In experiments on InTe (Fm-3m) at ambient pressure, the volume is 29.22 Å³/atom (diffraction). When InTe (C2/m) (pressure: 1.5 GPa) is calculated with PBE+D3(BJ), the cell volume per atom is 28.6 A^3/atom.
We ran GW (G0W0@PBE) on ordered Ga₀.₅Al₀.₅Sb (P3m1) and found that its calculated band gap Eg is 0.64 eV.
We ran Stillinger-Weber (force field) on ordered HgS₀.₅Te₀.₅ (P3m1) and found that its GH is 16.02 GPa, its Young's modulus (Voigt–Reuss–Hill average) is 43.48 GPa, its stiffness matrix element C11 is 68.89 GPa, its stiffness matrix element C12 is 40.29 GPa, its stiffness matrix element C13 is 38.89 GPa and its stiffness matrix element C33 is 82.86 GPa.
We ran MACE-MPA-0 (machine-learned potential) on Na₄ZnPAs (R3m) and found that its wavenumber of the lowest-lying optical phonon at the Brillouin zone centre (negative if imaginary) is 48.07 1/cm.
When In₂B₃N₄P (Imm2) is calculated with DFT-PBE, the calculated band gap Eg is 0.00 eV.
When Fe₂Co₃Ni₂ (I4mm) (+2.4% axial strain in the [110] direction) is calculated with MEAM (force field), the energy relative to the unstrained structure is 2.699 meV per atom and the uniaxial stress (tension positive) is 3.273 GPa.
In experiments on Fe0.60Ni0.40 (alloy, Fm-3m), the shear modulus is 72 GPa (paramagnetic-state modulus). When Ni₂Fe₃ (Immm) is calculated with MACE-MPA-0 (machine-learned potential), the GH is 65.71 GPa, the Young's modulus (Voigt–Reuss–Hill average) is 172.9 GPa, the Voigt-Reuss-Hill Poisson ratio ν_VRH is 0.316, the longitudinal sound velocity vl (polycrystalline) is 5.454 km s⁻¹, the shear sound speed (polycrystalline) is 2.830 km s⁻¹ and the Debye temperature (elastic) is 417.4 K.
When LuTaO₄ (P4̄m2) is calculated with DFT (r2SCAN), the hole eff. mass (directional harmonic avg.) is 1.305 m_0.
We ran HSE06@PBE on MgCdZn₂O₄ (Pm) (+1.6% (001) biaxial strain, out-of-plane dimension fixed) and found that its calculated band gap Eg is 2.20 eV.
When Sr₂PtTeO₆ (I4/m) is calculated with DFT-PBE, the a is 5.760 angstrom, the unit-cell parameter c is 8.370 angstrom, the ρ_calc is 7.103 g cm⁻³, the mean nearest-neighbour distance is 2.186 angstrom, the minimum first-shell coordination distance d_min of Pt is 2.068 angstrom and the maximum first-shell bond length around platinum is 2.090 angstrom.
When a sheet of Zn₂PBr is calculated with PW91+SOC (remark: doubtful), the electron affinity χ is 3.97 eV.
We ran LAK on ordered Sc₀.₈Ga₀.₂N (C2/m) and found that its calculated band gap Eg is 1.04 eV.